Relaxed structures from a DFT study of interstitial Pt in La2O3 (Ia-3)

They can include metastable forms and reference structures, such as a clean host or a free molecule. Learned potentials proposed many of the starting structures, and made any amorphous part.

A periodic cell (La32O48Pt, charge +4), relaxed in r2SCAN with forces of up to 0.17 eV/Å left:
81
Lattice="0 0 -11.3787 0 11.3787 0 11.3787 0 0" pbc="T T T"
O 7.245 4.239 -10.301
O 4.119 1.475 -10.234
O 1.582 7.149 -10.183
O 4.47 9.772 -9.959
O 10.186 1.563 -9.923
O 1.181 4.083 -9.919
O 9.484 9.791 -9.904
O 7.124 1.218 -9.787
O 4.234 4.563 -9.839
O 7.178 7.584 -9.802
O 1.453 10.282 -9.84
O 9.803 7.162 -9.481
La 5.649 2.871 -8.879
La 0.248 8.566 -8.797
La 3.173 0.041 -8.564
La 8.288 5.436 -8.579
La 8.799 0.238 -8.501
La 2.533 5.637 -8.518
Pt 8.544 8.527 -8.541
La 5.453 8.49 -8.284
La 0.067 2.8 -8.205
O 7.28 9.893 -7.597
O 9.966 4.453 -7.295
O 9.906 9.472 -7.277
O 1.473 1.108 -7.239
O 4.527 1.593 -7.166
O 6.894 4.116 -7.159
O 4.255 6.77 -7.239
O 7.598 7.266 -7.175
O 1.238 7.288 -7.122
O 4.125 9.912 -6.897
O 9.846 1.439 -6.781
O 1.586 4.202 -6.849
La 5.633 0.034 -5.68
La 2.849 2.514 -5.7
La 8.555 3.161 -5.655
La 5.676 5.614 -5.659
La 0.011 5.686 -5.694
La 0.046 0.014 -5.626
La 2.889 8.188 -5.639
La 8.501 8.785 -5.452
O 7.249 1.452 -4.576
O 4.151 4.23 -4.565
O 9.784 7.112 -4.468
O 1.612 9.909 -4.53
O 4.246 1.122 -4.153
O 1.141 1.538 -4.246
O 10.231 4.105 -4.218
O 4.584 7.228 -4.229
O 6.786 9.835 -4.249
O 7.163 4.516 -4.096
O 1.489 6.837 -4.115
O 9.925 10.173 -4.127
La 5.702 2.83 -3.182
La 0.059 8.51 -3.175
La 8.211 0.048 -2.875
La 3.178 5.686 -2.857
La 8.877 5.633 -2.818
La 2.528 11.37 -2.845
La 0.012 2.846 -2.532
La 5.654 8.549 -2.529
O 9.929 1.165 -1.604
O 1.461 4.553 -1.553
O 7.159 6.884 -1.571
O 4.22 10.221 -1.59
O 6.85 1.573 -1.487
O 4.57 4.137 -1.463
O 10.305 7.226 -1.453
O 1.127 9.828 -1.47
O 4.1 7.148 -1.174
O 7.301 9.946 -1.231
O 1.555 1.446 -1.137
O 9.845 4.22 -1.126
La 8.586 8.272 -0.25
La 8.524 2.516 -0.055
La 5.66 5.657 -0.074
La 2.824 8.868 -0.063
La 0.033 0.06 -0.04
La 2.861 3.165 -0.008
La 0.083 5.647 -0.029
La 5.694 11.373 -0.01

A periodic cell (La32O48Pt, charge +2), relaxed in r2SCAN with forces of up to 0.12 eV/Å left:
81
Lattice="0 0 -11.3787 0 11.3787 0 11.3787 0 0" pbc="T T T"
La 0.015 5.658 -11.376
O 9.942 10.089 -10.449
O 4.12 1.476 -10.237
O 7.297 4.272 -10.21
O 1.572 7.151 -10.237
O 10.223 1.673 -9.962
O 1.164 4.088 -9.917
O 4.525 9.752 -9.928
O 1.556 10.299 -9.862
O 7.159 1.185 -9.812
O 4.255 4.582 -9.8
O 7.139 7.522 -9.724
O 9.79 7.178 -9.537
La 5.682 2.855 -8.89
La 0.208 8.619 -8.906
La 8.908 0.116 -8.691
La 3.211 0.021 -8.552
La 2.493 5.661 -8.535
Pt 8.54 8.531 -8.544
La 8.172 5.567 -8.394
La 0.02 2.828 -8.199
La 5.495 8.441 -8.177
O 7.292 9.882 -7.55
O 9.943 9.539 -7.365
O 1.446 1.1 -7.284
O 9.923 4.498 -7.275
O 4.539 1.594 -7.17
O 4.147 6.76 -7.223
O 1.179 7.308 -7.157
O 6.859 4.007 -7.127
O 9.785 1.41 -6.877
O 1.58 4.207 -6.85
O 4.132 9.912 -6.848
O 7.141 6.973 -6.636
La 5.688 0.027 -5.709
La 2.828 2.488 -5.706
La 8.543 3.13 -5.651
La 0.003 5.696 -5.699
La 2.844 8.182 -5.652
La 11.362 11.363 -5.688
La 5.609 5.574 -5.641
La 8.445 8.716 -5.553
O 1.552 9.903 -4.576
O 7.261 1.439 -4.543
O 9.802 7.118 -4.485
O 4.013 4.143 -4.427
O 1.099 1.517 -4.299
O 6.806 9.819 -4.261
O 4.258 1.081 -4.194
O 10.227 4.11 -4.237
O 4.51 7.228 -4.194
O 9.9 10.17 -4.152
O 1.463 6.845 -4.106
O 7.135 4.452 -4.045
La 0.02 8.529 -3.172
La 5.666 2.807 -3.15
La 8.23 0.024 -2.869
La 2.537 11.358 -2.892
La 3.165 5.698 -2.813
La 8.853 5.66 -2.838
La 0.039 2.876 -2.558
La 5.684 8.531 -2.538
O 9.95 1.23 -1.66
O 7.181 6.891 -1.553
O 4.242 10.215 -1.603
O 6.854 1.572 -1.47
O 1.443 4.601 -1.513
O 1.191 9.831 -1.513
O 4.606 4.162 -1.409
O 10.279 7.243 -1.447
O 1.69 1.539 -1.28
O 9.822 4.244 -1.164
O 7.28 9.944 -1.223
O 4.152 7.157 -1.134
La 8.638 8.345 -0.157
La 0.098 0.106 -0.067
La 8.537 2.551 -0.06
La 2.861 8.879 -0.058
La 2.878 3.197 -0.003
La 5.716 5.696 -0.018
La 5.698 11.365 -0.008

A periodic cell (La32O48Pt), relaxed in r2SCAN with forces of up to 0.18 eV/Å left:
81
Lattice="0 0 -11.3787 0 11.3787 0 11.3787 0 0" pbc="T T T"
La 2.82 3.148 -11.366
O 4.189 1.485 -10.274
O 7.255 4.236 -10.225
O 1.573 7.12 -10.23
O 9.705 9.894 -10.245
O 10.132 1.65 -9.965
O 1.321 10.033 -9.974
O 1.145 4.12 -9.919
O 6.827 7.257 -9.919
O 4.563 9.767 -9.934
O 7.134 1.155 -9.798
O 4.211 4.527 -9.796
O 9.879 6.804 -9.809
La 5.718 2.883 -8.886
La 11.302 8.452 -8.841
Pt 0.927 0.001 -8.533
La 3.58 0.001 -8.533
La 8.871 -0.001 -8.534
La 2.506 5.69 -8.533
La 8.174 5.69 -8.536
La 11.299 2.931 -8.231
La 5.719 8.494 -8.185
O 9.879 4.58 -7.259
O 4.213 6.851 -7.273
O 7.134 10.222 -7.272
O 6.828 4.12 -7.153
O 1.14 7.26 -7.152
O 1.315 1.348 -7.09
O 4.562 1.616 -7.137
O 10.131 9.73 -7.105
O 9.705 1.488 -6.827
O 1.572 4.257 -6.839
O 7.255 7.142 -6.844
O 4.19 9.891 -6.796
La 2.824 2.545 -5.654
La 8.508 3.194 -5.681
La 5.654 5.689 -5.684
La 11.37 5.692 -5.674
La 2.816 8.229 -5.707
La 8.5 8.841 -5.667
La 5.725 0.008 -5.644
La 11.288 0.012 -5.608
O 7.269 1.48 -4.505
O 4.075 4.232 -4.521
O 9.773 7.14 -4.523
O 1.555 9.934 -4.536
O 1.159 1.6 -4.181
O 10.202 4.105 -4.223
O 4.499 7.28 -4.238
O 6.823 9.803 -4.214
O 4.22 1.176 -4.096
O 7.114 4.54 -4.095
O 1.455 6.853 -4.106
O 9.88 10.197 -4.061
La 5.665 2.855 -3.159
La 11.366 8.517 -3.18
La 2.506 0.005 -2.842
La 8.183 0.002 -2.845
La 3.152 5.69 -2.845
La 8.841 5.69 -2.848
La 11.365 2.861 -2.513
La 5.666 8.522 -2.533
O 9.883 1.179 -1.627
O 1.454 4.527 -1.585
O 7.116 6.838 -1.596
O 4.22 10.203 -1.595
O 6.825 1.579 -1.478
O 4.5 4.1 -1.456
O 10.2 7.274 -1.47
O 1.159 9.78 -1.511
O 1.552 1.45 -1.152
O 9.771 4.239 -1.169
O 4.076 7.146 -1.169
O 7.27 9.899 -1.189
La 5.729 11.373 -0.052
La 11.293 11.366 -0.077
La 8.499 2.537 -0.021
La 5.656 5.686 -0.008
La 11.367 5.688 -0.016
La 8.508 8.185 -0.01
La 2.82 8.833 -0.038

A periodic cell (La32O48Pt, charge -2), relaxed in r2SCAN with forces of up to 0.12 eV/Å left:
81
Lattice="0 0 -11.3787 0 11.3787 0 11.3787 0 0" pbc="T T T"
La 8.569 2.519 -11.376
La 8.535 8.157 -11.367
La 2.885 8.86 -11.361
La 5.723 11.34 -11.342
O 9.986 9.909 -10.582
O 4.113 1.426 -10.208
O 7.28 4.169 -10.221
O 1.612 7.147 -10.249
O 9.905 6.48 -9.992
O 10.25 1.606 -9.917
O 1.18 4.077 -9.938
O 6.484 7.079 -9.908
O 4.55 9.804 -9.871
O 7.194 1.138 -9.807
O 4.217 4.454 -9.777
O 1.52 10.222 -9.788
La 5.706 2.802 -8.858
La 11.374 8.536 -8.918
La 2.522 5.69 -8.564
La 8.152 5.693 -8.535
Pt 8.552 8.513 -8.517
La 3.17 11.376 -8.499
La 8.912 11.364 -8.533
La 11.357 2.884 -8.207
La 5.702 8.53 -8.153
O 1.47 1.233 -7.29
O 9.872 4.549 -7.261
O 4.172 6.847 -7.28
O 1.138 7.264 -7.198
O 10.584 9.994 -7.165
O 4.508 1.611 -7.128
O 6.817 4.078 -7.148
O 7.158 10.578 -7.08
O 1.572 4.262 -6.859
O 9.786 1.514 -6.848
O 4.079 9.917 -6.817
O 7.072 7.167 -6.479
La 0.015 0.075 -5.661
La 2.835 2.552 -5.69
La 8.5 3.165 -5.692
La 5.611 5.664 -5.671
La 11.343 5.729 -5.727
La 2.802 8.205 -5.709
La 8.532 8.912 -5.691
La 5.662 0.018 -5.614
O 7.29 1.47 -4.455
O 4.049 4.21 -4.475
O 9.805 7.194 -4.546
O 1.611 9.936 -4.511
O 10.207 4.116 -4.264
O 1.215 1.638 -4.212
O 4.453 7.292 -4.218
O 6.846 9.79 -4.169
O 7.13 4.509 -4.08
O 1.426 6.857 -4.114
O 9.92 10.247 -4.077
O 4.211 1.215 -4.049
La 11.377 8.564 -3.167
La 5.69 2.838 -3.138
La 3.14 5.689 -2.854
La 8.857 5.709 -2.883
La 2.549 11.377 -2.836
La 8.211 11.36 -2.803
La 0 2.852 -2.554
La 5.688 8.497 -2.52
O 9.941 1.178 -1.609
O 1.477 4.473 -1.641
O 7.148 6.82 -1.607
O 4.262 10.208 -1.576
O 4.473 4.048 -1.477
O 10.218 7.281 -1.515
O 1.233 9.776 -1.471
O 6.86 1.573 -1.426
O 1.638 1.477 -1.213
O 9.778 4.216 -1.235
O 4.075 7.128 -1.178
O 7.262 9.872 -1.14
La 0.027 5.672 -0.077
La 0.076 0.023 -0.017
La 2.853 3.137 0
La 5.671 5.613 -0.027

A periodic cell (La32O48Pt, charge -4), relaxed in r2SCAN with forces of up to 0.18 eV/Å left:
81
Lattice="0 0 -11.3787 0 11.3787 0 11.3787 0 0" pbc="T T T"
La 2.872 8.855 -11.356
La 8.504 8.189 -11.339
La 5.798 11.267 -11.267
O 10.047 9.854 -10.642
O 7.262 4.158 -10.258
O 1.617 7.123 -10.257
O 4.126 1.415 -10.186
O 9.825 6.412 -10.073
O 10.254 1.609 -9.941
O 1.185 4.054 -9.947
O 4.476 9.791 -9.864
O 7.201 1.211 -9.794
O 4.207 4.432 -9.794
O 6.403 7.004 -9.831
O 1.528 10.262 -9.817
La 5.714 2.813 -8.857
La 11.373 8.509 -8.885
La 2.54 5.684 -8.565
La 8.887 11.334 -8.569
La 3.151 0.001 -8.501
La 8.174 5.701 -8.508
Pt 8.577 8.49 -8.49
La 11.349 2.867 -8.209
La 5.723 8.566 -8.189
O 1.483 1.254 -7.274
O 9.864 4.47 -7.275
O 4.164 6.804 -7.257
O 10.675 10.082 -7.256
O 1.218 7.279 -7.206
O 4.5 1.631 -7.12
O 6.812 4.072 -7.124
O 7.228 10.646 -7.008
O 1.556 4.274 -6.881
O 9.8 1.523 -6.809
O 4.075 9.942 -6.813
O 7 7.233 -6.419
La 11.26 5.807 -5.808
La 0.01 0.077 -5.666
La 2.83 2.579 -5.691
La 8.503 3.155 -5.685
La 5.614 5.665 -5.673
La 2.824 8.211 -5.714
La 8.551 8.885 -5.696
La 5.664 0.014 -5.618
O 4.048 4.216 -4.46
O 9.786 7.205 -4.47
O 1.628 9.947 -4.506
O 7.274 1.482 -4.437
O 10.189 4.134 -4.271
O 1.225 1.642 -4.221
O 4.44 7.274 -4.203
O 6.802 9.806 -4.16
O 4.214 1.227 -4.052
O 7.119 4.504 -4.053
O 1.418 6.875 -4.132
O 9.938 10.254 -4.076
La 0.004 8.565 -3.154
La 5.687 2.831 -3.113
La 3.108 5.688 -2.857
La 8.859 5.716 -2.864
La 2.576 0 -2.836
La 8.209 11.354 -2.815
La 0 2.859 -2.578
La 5.686 8.5 -2.529
O 9.95 1.184 -1.635
O 1.471 4.462 -1.639
O 7.13 6.814 -1.607
O 4.267 10.191 -1.562
O 4.461 4.047 -1.471
O 10.263 7.267 -1.52
O 1.248 9.793 -1.484
O 6.879 1.558 -1.418
O 1.638 1.473 -1.231
O 9.793 4.203 -1.25
O 4.059 7.117 -1.185
O 7.278 9.862 -1.212
La 0.022 5.674 -0.072
La 0.073 0.025 -0.017
La 8.567 2.528 0
La 2.854 3.111 0
La 5.677 5.611 -0.025

A periodic cell (La32O48Pt, charge -3, atomic moments summing to 0.4 μB), relaxed in r2SCAN with forces of up to 0.21 eV/Å left:
81
Lattice="0 0 -11.3787 0 11.3787 0 11.3787 0 0" pbc="T T T"
La 2.853 3.124 -11.377
La 2.876 8.859 -11.359
La 8.518 8.178 -11.341
La 5.784 11.287 -11.284
O 10.03 9.879 -10.612
O 4.128 1.415 -10.208
O 7.27 4.166 -10.241
O 1.613 7.138 -10.249
O 9.868 6.448 -10.039
O 10.248 1.611 -9.928
O 1.184 4.066 -9.941
O 6.451 7.033 -9.872
O 4.506 9.792 -9.868
O 7.201 1.185 -9.792
O 4.21 4.446 -9.787
O 1.522 10.24 -9.8
La 5.707 2.811 -8.861
La 11.357 8.52 -8.894
La 2.528 5.688 -8.562
La 8.892 11.341 -8.553
La 3.162 0 -8.505
La 8.172 5.709 -8.518
Pt 8.557 8.509 -8.51
La 11.358 2.873 -8.207
La 5.723 8.55 -8.175
O 1.478 1.241 -7.28
O 9.868 4.501 -7.275
O 4.169 6.828 -7.27
O 1.184 7.275 -7.201
O 10.62 10.041 -7.202
O 4.503 1.62 -7.127
O 6.817 4.074 -7.139
O 7.19 10.612 -7.037
O 1.559 4.271 -6.86
O 9.793 1.518 -6.829
O 4.075 9.928 -6.819
O 7.027 7.199 -6.448
La 11.286 5.781 -5.782
La 0.012 0.076 -5.66
La 2.835 2.564 -5.692
La 8.504 3.163 -5.688
La 5.611 5.659 -5.675
La 2.814 8.207 -5.709
La 8.545 8.892 -5.709
La 5.658 0.015 -5.614
O 4.043 4.213 -4.465
O 9.792 7.201 -4.503
O 1.62 9.941 -4.505
O 7.281 1.477 -4.447
O 10.207 4.13 -4.272
O 1.224 1.642 -4.214
O 4.447 7.28 -4.21
O 6.826 9.8 -4.167
O 7.125 4.505 -4.067
O 1.417 6.857 -4.13
O 9.929 10.248 -4.076
O 4.213 1.223 -4.045
La 0.002 8.561 -3.161
La 5.691 2.835 -3.124
La 3.123 5.691 -2.853
La 8.858 5.711 -2.875
La 2.565 11.375 -2.834
La 8.209 11.357 -2.811
La 11.376 2.853 -2.566
La 5.688 8.503 -2.526
O 9.943 1.182 -1.621
O 1.474 4.464 -1.644
O 7.14 6.821 -1.608
O 4.273 10.209 -1.557
O 4.464 4.044 -1.476
O 10.238 7.272 -1.517
O 1.24 9.786 -1.478
O 6.859 1.557 -1.419
O 1.643 1.474 -1.223
O 9.786 4.21 -1.242
O 4.067 7.127 -1.184
O 7.276 9.866 -1.183
La 0.029 5.674 -0.077
La 0.076 0.029 -0.014
La 8.562 2.523 -0.003
La 5.673 5.612 -0.03

A periodic cell (La32O48Pt, charge -1, atomic moments summing to 0.4 μB), relaxed in r2SCAN with forces of up to 0.10 eV/Å left:
81
Lattice="0 0 -11.3787 0 11.3787 0 11.3787 0 0" pbc="T T T"
La 2.792 3.123 -11.336
O 4.233 1.502 -10.308
O 7.245 4.25 -10.227
O 1.58 7.126 -10.232
O 9.71 9.91 -10.235
O 10.034 1.69 -9.964
O 1.317 10.017 -9.991
O 1.126 4.154 -9.922
O 6.832 7.259 -9.918
O 4.573 9.757 -9.939
O 7.112 1.152 -9.797
O 4.203 4.528 -9.79
O 9.877 6.809 -9.811
La 5.72 2.89 -8.892
La 11.317 8.495 -8.803
Pt 1.004 0.001 -8.536
La 3.605 0 -8.535
La 8.852 -0.001 -8.539
La 2.492 5.69 -8.534
La 8.187 5.69 -8.533
La 11.317 2.885 -8.267
La 5.723 8.492 -8.179
O 9.878 4.57 -7.26
O 4.207 6.851 -7.28
O 7.113 10.232 -7.269
O 6.833 4.116 -7.152
O 1.317 1.363 -7.08
O 4.572 1.623 -7.131
O 1.123 7.225 -7.147
O 10.035 9.69 -7.106
O 9.707 1.468 -6.837
O 1.58 4.253 -6.838
O 7.243 7.128 -6.842
O 4.236 9.878 -6.761
La 2.814 2.541 -5.653
La 8.519 3.183 -5.69
La 5.644 5.684 -5.688
La 11.368 5.677 -5.678
La 2.793 8.257 -5.737
La 8.483 8.824 -5.655
La 11.327 11.332 -5.679
La 5.733 0.011 -5.629
O 7.284 1.482 -4.496
O 4.07 4.235 -4.516
O 9.773 7.128 -4.516
O 1.561 9.915 -4.498
O 1.165 1.591 -4.19
O 10.194 4.101 -4.224
O 4.503 7.283 -4.242
O 6.823 9.811 -4.197
O 4.223 1.18 -4.089
O 7.114 4.544 -4.099
O 1.452 6.85 -4.105
O 9.884 10.175 -4.071
La 5.665 2.861 -3.161
La 11.368 8.522 -3.163
La 2.497 -0.001 -2.844
La 8.217 0.001 -2.844
La 3.147 5.691 -2.844
La 8.84 5.69 -2.846
La 11.368 2.855 -2.527
La 5.665 8.521 -2.531
O 9.885 1.205 -1.622
O 1.451 4.529 -1.588
O 7.114 6.836 -1.589
O 4.225 10.2 -1.599
O 6.82 1.569 -1.495
O 4.502 4.097 -1.451
O 10.193 7.278 -1.466
O 1.164 9.786 -1.501
O 1.561 1.464 -1.193
O 9.772 4.25 -1.174
O 4.073 7.145 -1.173
O 7.283 9.898 -1.194
La 5.734 11.371 -0.059
La 11.326 0.048 -0.013
La 8.481 2.552 -0.038
La 5.642 5.691 -0.003
La 11.37 5.701 -0.013
La 8.519 8.199 0
La 2.813 8.838 -0.038

A periodic cell (La32O48Pt, charge +1, atomic moments summing to 0.9 μB), relaxed in r2SCAN with forces of up to 0.34 eV/Å left:
81
Lattice="0 0 -11.3787 0 11.3787 0 11.3787 0 0" pbc="T T T"
O 4.176 1.48 -10.265
O 7.256 4.235 -10.227
O 1.558 7.152 -10.214
O 9.754 9.9 -10.212
O 10.146 1.646 -9.976
O 1.142 4.132 -9.929
O 6.833 7.265 -9.918
O 4.555 9.773 -9.933
O 1.353 10.107 -9.893
O 7.127 1.163 -9.803
O 4.207 4.529 -9.805
O 9.879 6.796 -9.802
La 5.715 2.892 -8.889
La 11.278 8.398 -8.809
Pt 0.833 0.002 -8.534
La 3.596 0 -8.537
La 8.825 0 -8.537
La 2.515 5.691 -8.535
La 8.157 5.69 -8.531
La 11.278 2.983 -8.258
La 5.718 8.486 -8.182
O 9.879 4.583 -7.266
O 4.209 6.848 -7.266
O 7.126 10.218 -7.269
O 1.349 1.276 -7.174
O 6.831 4.109 -7.152
O 4.552 1.606 -7.14
O 1.141 7.247 -7.14
O 10.145 9.737 -7.093
O 9.75 1.479 -6.858
O 1.561 4.229 -6.856
O 7.254 7.144 -6.84
O 4.177 9.898 -6.808
La 8.509 3.184 -5.684
La 5.664 5.684 -5.686
La 11.37 5.681 -5.659
La 2.825 8.225 -5.693
La 8.498 8.835 -5.663
La 5.727 -0.001 -5.636
La 2.845 2.556 -5.648
La 11.265 11.373 -5.549
O 7.274 1.472 -4.514
O 4.069 4.229 -4.527
O 9.783 7.142 -4.521
O 1.545 9.933 -4.527
O 1.159 1.603 -4.217
O 10.196 4.099 -4.227
O 4.506 7.275 -4.235
O 6.826 9.796 -4.212
O 4.215 1.177 -4.097
O 7.121 4.533 -4.1
O 1.463 6.846 -4.102
O 9.884 10.191 -4.044
La 5.67 2.858 -3.164
La 11.372 8.499 -3.165
La 8.84 5.693 -2.85
La 2.512 -0.001 -2.846
La 3.165 5.692 -2.836
La 8.169 11.377 -2.843
La 11.369 2.878 -2.523
La 5.67 8.519 -2.53
O 9.883 1.187 -1.648
O 1.46 4.53 -1.59
O 7.123 6.846 -1.59
O 4.217 10.201 -1.594
O 6.826 1.585 -1.481
O 4.508 4.102 -1.456
O 10.195 7.279 -1.464
O 1.157 9.777 -1.473
O 1.545 1.446 -1.165
O 9.778 4.24 -1.175
O 4.076 7.155 -1.157
O 7.272 9.905 -1.178
La 5.729 0.003 -0.056
La 11.263 0.008 -0.142
La 8.499 2.545 -0.028
La 2.824 3.154 0
La 5.665 5.691 -0.005
La 11.37 5.697 -0.034
La 8.509 8.197 -0.007
La 2.843 8.825 -0.042

A periodic cell (La32O48Pt, charge +3, atomic moments summing to 0.9 μB), relaxed in r2SCAN with forces of up to 0.14 eV/Å left:
81
Lattice="0 0 -11.3787 0 11.3787 0 11.3787 0 0" pbc="T T T"
O 7.265 4.255 -10.255
O 4.118 1.476 -10.234
O 1.578 7.151 -10.211
O 9.787 9.977 -10.19
O 10.202 1.625 -9.942
O 1.173 4.09 -9.922
O 4.495 9.768 -9.95
O 1.505 10.289 -9.852
O 7.139 1.201 -9.799
O 4.243 4.571 -9.822
O 7.158 7.547 -9.766
O 9.798 7.172 -9.515
La 5.662 2.862 -8.883
La 0.232 8.592 -8.843
La 3.188 0.03 -8.558
La 8.852 0.179 -8.586
La 8.23 5.502 -8.5
La 2.516 5.652 -8.527
Pt 8.541 8.531 -8.544
La 0.037 2.823 -8.205
La 5.469 8.468 -8.243
O 7.283 9.888 -7.571
O 1.458 1.113 -7.266
O 9.943 4.483 -7.286
O 9.922 9.513 -7.32
O 4.532 1.591 -7.166
O 4.197 6.772 -7.232
O 6.878 4.058 -7.145
O 1.206 7.292 -7.135
O 1.583 4.205 -6.852
O 7.294 7.083 -6.896
O 4.125 9.911 -6.873
O 9.817 1.427 -6.83
La 0.023 0.008 -5.656
La 5.652 0.03 -5.691
La 2.841 2.505 -5.704
La 8.557 3.148 -5.655
La 5.673 5.632 -5.669
La 0.009 5.689 -5.697
La 2.86 8.183 -5.648
La 8.48 8.767 -5.505
O 7.25 1.454 -4.566
O 4.103 4.204 -4.525
O 9.79 7.119 -4.481
O 1.582 9.91 -4.545
O 1.123 1.533 -4.266
O 6.798 9.825 -4.256
O 4.249 1.11 -4.168
O 10.234 4.107 -4.222
O 4.554 7.238 -4.221
O 7.157 4.501 -4.087
O 1.478 6.838 -4.107
O 9.914 10.173 -4.143
La 5.686 2.834 -3.18
La 0.04 8.518 -3.177
La 8.214 0.04 -2.881
La 2.522 11.371 -2.856
La 8.869 5.644 -2.829
La 3.185 5.688 -2.848
La 0.019 2.847 -2.532
La 5.667 8.541 -2.532
O 9.926 1.182 -1.621
O 7.17 6.887 -1.565
O 4.228 10.221 -1.6
O 6.848 1.574 -1.486
O 1.454 4.571 -1.541
O 10.285 7.237 -1.452
O 1.148 9.823 -1.487
O 4.584 4.146 -1.444
O 1.599 1.478 -1.182
O 4.123 7.152 -1.161
O 7.294 9.944 -1.227
O 9.834 4.229 -1.144
La 8.601 8.292 -0.203
La 8.523 2.536 -0.054
La 5.68 5.671 -0.054
La 2.841 8.877 -0.061
La 0.031 0.05 -0.037
La 2.865 3.177 -0.008
La 0.054 5.653 -0.018
La 5.693 11.373 -0.008

A periodic cell (La32O48Pt, charge +5, atomic moments summing to 0.9 μB), relaxed in r2SCAN with forces of up to 0.10 eV/Å left:
81
Lattice="0 0 -11.3787 0 11.3787 0 11.3787 0 0" pbc="T T T"
O 7.244 4.24 -10.295
O 4.123 1.469 -10.235
O 1.578 7.148 -10.178
O 4.465 9.759 -9.956
O 10.181 1.56 -9.919
O 1.181 4.085 -9.917
O 9.464 9.788 -9.895
O 7.124 1.226 -9.77
O 4.236 4.571 -9.836
O 7.191 7.607 -9.807
O 1.448 10.28 -9.841
O 9.807 7.171 -9.469
La 5.636 2.878 -8.874
La 0.261 8.57 -8.788
La 3.172 0.041 -8.564
La 8.297 5.43 -8.588
La 8.788 0.248 -8.495
La 2.536 5.635 -8.516
Pt 8.543 8.529 -8.541
La 5.446 8.484 -8.293
La 0.071 2.801 -8.206
O 7.279 9.886 -7.613
O 9.96 4.454 -7.312
O 9.896 9.45 -7.276
O 1.472 1.106 -7.246
O 4.527 1.592 -7.164
O 6.905 4.117 -7.162
O 4.258 6.775 -7.24
O 7.623 7.268 -7.188
O 1.241 7.297 -7.124
O 4.13 9.906 -6.902
O 9.843 1.436 -6.787
O 1.582 4.209 -6.844
La 5.629 0.034 -5.677
La 2.847 2.515 -5.701
La 5.673 5.611 -5.657
La 0.002 5.691 -5.701
La 0.049 0.017 -5.624
La 8.564 3.158 -5.65
La 2.893 8.194 -5.632
La 8.494 8.778 -5.441
O 7.25 1.458 -4.585
O 4.151 4.227 -4.561
O 9.769 7.11 -4.465
O 1.608 9.906 -4.524
O 6.788 9.828 -4.253
O 4.247 1.129 -4.152
O 1.144 1.539 -4.243
O 10.239 4.11 -4.221
O 4.589 7.231 -4.232
O 7.166 4.512 -4.101
O 1.486 6.835 -4.122
O 9.922 10.167 -4.129
La 5.703 2.831 -3.174
La 0.058 8.507 -3.172
La 8.208 0.057 -2.886
La 3.177 5.686 -2.859
La 8.878 5.62 -2.816
La 2.535 11.369 -2.845
La 0.005 2.844 -2.53
La 5.651 8.55 -2.529
O 9.921 1.164 -1.603
O 1.462 4.548 -1.553
O 7.166 6.889 -1.575
O 4.222 10.222 -1.579
O 6.847 1.567 -1.482
O 4.567 4.136 -1.46
O 1.121 9.826 -1.47
O 10.301 7.228 -1.449
O 4.1 7.149 -1.178
O 7.318 9.947 -1.236
O 1.558 1.449 -1.143
O 9.838 4.219 -1.118
La 8.593 8.278 -0.263
La 8.523 2.519 -0.054
La 5.661 5.66 -0.08
La 2.816 8.86 -0.069
La 0.035 0.068 -0.045
La 2.861 3.162 -0.003
La 0.082 5.641 -0.028
La 5.703 11.366 0

A periodic cell (La32O48Pt, charge -2), relaxed in r2SCAN with forces of up to 0.19 eV/Å left:
81
Lattice="0 0 -11.3787 0 11.3787 0 11.3787 0 0" pbc="T T T"
La 2.813 3.15 -11.35
La 11.359 5.665 -11.365
La 11.354 11.345 -11.362
O 9.62 9.898 -10.388
O 1.586 7.072 -10.258
O 4.12 1.467 -10.233
O 7.251 4.248 -10.219
O 10.059 1.803 -9.963
O 1.704 10.007 -10.02
O 1.151 4.086 -9.886
O 6.811 7.241 -9.918
O 4.618 9.77 -9.937
O 7.118 1.163 -9.808
O 4.211 4.526 -9.791
O 9.891 6.823 -9.813
La 5.695 2.839 -8.865
La 11.365 8.559 -8.902
Pt 0.411 0 -8.534
La 3.237 0.002 -8.538
La 2.498 5.685 -8.527
La 8.198 5.691 -8.535
La 8.886 11.375 -8.535
La 11.371 2.818 -8.169
La 5.701 8.541 -8.207
O 9.89 4.554 -7.258
O 4.213 6.857 -7.28
O 7.116 10.221 -7.258
O 6.814 4.133 -7.157
O 1.151 7.301 -7.185
O 4.62 1.605 -7.134
O 10.061 9.579 -7.105
O 1.706 1.371 -7.046
O 7.249 7.129 -6.851
O 1.581 4.306 -6.801
O 4.12 9.913 -6.841
O 9.619 1.488 -6.685
La 5.698 0.02 -5.683
La 11.347 0.035 -5.706
La 8.501 3.212 -5.667
La 5.669 5.707 -5.686
La 11.354 5.722 -5.71
La 2.815 8.23 -5.716
La 8.486 8.834 -5.672
La 2.877 2.57 -5.624
O 7.243 1.487 -4.487
O 4.132 4.287 -4.477
O 9.767 7.139 -4.511
O 1.567 9.925 -4.543
O 4.499 7.301 -4.252
O 1.148 1.597 -4.167
O 10.23 4.122 -4.222
O 6.81 9.822 -4.208
O 4.226 1.182 -4.062
O 7.128 4.564 -4.077
O 1.454 6.859 -4.114
O 9.894 10.216 -4.094
La 11.355 8.544 -3.19
La 5.692 2.858 -3.15
La 8.193 0.001 -2.843
La 3.152 5.693 -2.843
La 8.867 5.688 -2.844
La 2.488 11.375 -2.845
La 11.352 2.833 -2.502
La 5.687 8.524 -2.545
O 9.896 1.16 -1.595
O 1.453 4.518 -1.581
O 7.129 6.821 -1.614
O 4.228 10.2 -1.623
O 6.804 1.554 -1.485
O 10.227 7.261 -1.471
O 1.143 9.782 -1.524
O 4.496 4.074 -1.442
O 1.57 1.456 -1.152
O 9.771 4.24 -1.175
O 4.134 7.096 -1.209
O 7.242 9.89 -1.204
La 2.87 8.812 -0.07
La 8.483 2.541 -0.027
La 5.67 5.666 -0.012
La 8.503 8.17 -0.02
La 5.702 11.358 -0.001
